Computed values

Na2CdGe2Se6 (Cc), on the r2SCAN+rVV10 structure by HSE06 with spin-orbit coupling → calculated minimum direct band gap 2.39 eV
spinel mercury indium sulfide, r²SCAN-relaxed geometry by G0W0 from HSE06 → calculated minimum direct band gap 1.96 eV; vs lab value: smallest direct gap 1.75 eV (optical reflection)
Cd4 I3 P2 (Pbca), geometry: r2SCAN-rVV10 by HISS → calculated minimum direct band gap 2.76 eV
thallium tetrathiophosphate (Pnma), geometry: r2SCAN-rVV10 by DD-r²SCANH with spin-orbit coupling → calculated minimum direct band gap 2.83 eV; vs lab value: band gap 2.2 eV (from P K emission and absorption edges, error 0.3 eV, X-ray emission and absorption)
olivine-type cadmium orthogermanate by RPBE → calculated minimum direct band gap 1.15 eV
MnGeP2 (I-42d), on the r2SCAN structure by G0W0 from r²SCAN → calculated minimum direct band gap 1.95 eV
cadmium tetraphosphide (P21/c), r²SCAN-relaxed geometry by G0W0 from r²SCAN, plus r²SCAN's shift by spin-orbit coupling → calculated minimum direct band gap 1.20 eV; vs lab value: band gap 1.15 eV (monoclinic, polycrystal, thermal gap from electrical measurements, resistivity and Hall constant)
marcasite-type osmium diphosphide (Pnnm) by revPBE+D3 → calculated minimum direct band gap 1.14 eV
Li2Mo2O5(SeO3)2 (Pmn21), on the r2SCAN structure by G0W0 from r²SCAN, plus r²SCAN's shift by spin-orbit coupling → calculated minimum direct band gap 4.68 eV
Cl1 In1 S4 Sb2 (C2/m), geometry: r2SCAN-rVV10 by r²SCAN0 → calculated minimum direct band gap 3.02 eV; vs lab value: band gap 1.8 eV (UV-vis diffuse reflectance)
cubic copper nitride by r²SCAN0 → calculated minimum direct band gap 2.46 eV; vs lab value: Cu3N (Pm-3m): smallest direct gap 2.21 eV (film, deposited in pure N2 at 3.5 Pa, Tauc plot)
perovskite potassium tantalate, r²SCAN-relaxed geometry by LC-ωPBE → calculated minimum direct band gap 9.46 eV; vs lab value: smallest direct gap 4.15 eV (295 K, spectroscopic ellipsometry)